DFT results

Within PBE, zinc-blende GaSb (space group F-43m) is found to have a B_0 of 46 GPa. In experiments on it, the bulk modulus is 57.92 GPa.
Within PET-MAD-S 1.6 (machine-learned potential), monoclinic W₂MoSi₆ (space group C2/m) is found to have a B_0 of 198 GPa.
Within PBEsol, tetragonal Ba₃Y₂O₆ (space group I4/mmm) is found to have a B_0 of 92 GPa.
CdI2-type SnSe₂ was studied in PBE+D3(BJ), where its B_0 equals 35 GPa.
Within EAM (force field), monoclinic TaMo₇ (space group C2/m) is found to have a B_0 of 258 GPa.
tetragonal MnHgTe₂ (space group P4̄m2) was studied in MACE-MPA-0 (machine-learned potential) (remark: not the ground state), where its B_0 equals 40 GPa.
Within rigid-ion Morse (force field), hexagonal Li₈TiO₆ (space group P6₃cm) is found to have a B_0 of 103 GPa.
Within PET-OMat-S (machine-learned potential), monoclinic Fe₂Pt₂PdNi (space group Cm) is found to have a B_0 of 160 GPa.
Within PET-OMAD-S (machine-learned potential), orthorhombic Al₃NPAs (space group Imm2) is found to have a B_0 of 100 GPa.
tetragonal HfTaC₂ (space group P4/mmm) was studied in rev-vdW-DF2, where its B_0 equals 295 GPa.
Within PBEsol, CsCl-type CoTi is found to have a B_0 of 181 GPa. When it is measured, the bulk modulus is 154 GPa.
Within PBE, CsHgIBr2 (space group P4/mmm) is found to have a B_0 of 21 GPa.
monoclinic Co₂Ni (space group Cm) was studied in PET-OMat-S (machine-learned potential), where its B_0 equals 174 GPa.
Within PET-MAD-S 1.6 (machine-learned potential), vacancy-ordered double perovskite Rb₂WCl₆ is found to have a B_0 of 15 GPa.
Within PET-OMat-S (machine-learned potential), tetragonal MnFePt₃Ni₃ (space group P4̄m2) is found to have a B_0 of 179 GPa.
half-Heusler ZrCoAs was studied in WC, where its B_0 equals 167 GPa.
B2 NiTi (space group Pm-3m) was studied in PET-OMat-S (machine-learned potential), where its B_0 equals 154 GPa. In experiments on it, the bulk modulus is 140 GPa (B2).
orthorhombic AgCuS (space group Cmcm) was studied in PET-OMat-S (machine-learned potential), where its B_0 equals 43 GPa.
Within PET-OMat-S (machine-learned potential), Ga4Al2P3Sb3 (space group Pm) is found to have a B_0 of 57 GPa.
zinc-blende SiGe (space group F4̄3m) was studied in LAK, where its B_0 equals 81 GPa.
rhombohedral GaAlAsSb (space group R3m) was studied in PET-MAD-S 1.6 (machine-learned potential), where its B_0 equals 59 GPa.
Within PBEsol, CuGaS2 (space group P4/mmm) is found to have a B_0 of 108 GPa. As measured, CuGaS2 (chalcopyrite, I-42d) has a bulk modulus of 94 GPa.
Within optB88-vdW, cubic Fe (space group Fm3̄m) (remark: doubtful) is found to have a B_0 of 289 GPa. In the lab, Fe (alpha (bcc), Im-3m) shows a bulk modulus of 164 GPa (powder, 298 K, X-ray diffraction in diamond anvil cell).
Within PBEsol, rhombohedral CuTaO₃ (space group R3̄c) is found to have a B_0 of 238 GPa.